According to evGW0@PBEsol, AuCl3 (space group P21/c) (at 8 GPa) has a computed electronic band gap of 2.27 eV.

According to PBEsol, SnHgCu2Se2S2 (space group Fmm2) (biaxially strained by -0.8% in the (001) plane) has a computed electronic band gap of 0.00 eV.

According to r²SCAN, Mn2Fe3Pt3 (space group R3m) has a computed electronic band gap of 0.00 eV.

At the mBEEF level, Ga4AgPd3Ca2 (space group P-4m2) (biaxially strained by +0.5% in the (001) plane) shows a computed electronic band gap of 0.00 eV.

At the HSEsol level, strontium tin oxide (SrSnO3) (space group P6_3mc) (15 GPa) shows a computed electronic band gap of 4.57 eV. Experiment gives SrSnO3 (Pnma) an optical gap of 3.88 eV (298 K, direct allowed, undoped sample, UV-visible absorption).

According to HSE06, Cd2Mg4S5Se (space group P3m1) (+4.5% shear strain between [11-20] and [0001]) has a computed electronic band gap of 2.28 eV.

According to r²SCAN, PtCrHf2 (space group P4/mmm) has a computed electronic band gap of 0.00 eV.

At the HSE06 level, Be3MgGe4P8 (space group C2) (-2.25% biaxial (001) strain at constant perpendicular cell length) shows a computed electronic band gap of 1.56 eV.

According to r²SCAN+rVV10, Ru2O2BrCl3 (space group C2) has a computed electronic band gap of 0.00 eV.

At the r²SCAN+SOC level, TaCo (space group Pm-3m) (remark: not the ground state) shows a computed electronic band gap of 0.00 eV.

According to r²SCAN, Cu2GeS3 (space group Imm2) (+1% biaxial strain in the (001) plane) has a computed electronic band gap of 0.00 eV. As measured, unstrained Cu2GeS3 (Cc) has a band gap of 1.59 eV (exciton photoluminescence).

At the HISS+SOC level, Ga2Ir4Ba4SiGe (space group I4mm) (constrained to the Ca4Ir4Ga2SiGe lattice) shows a computed electronic band gap of 0.00 eV.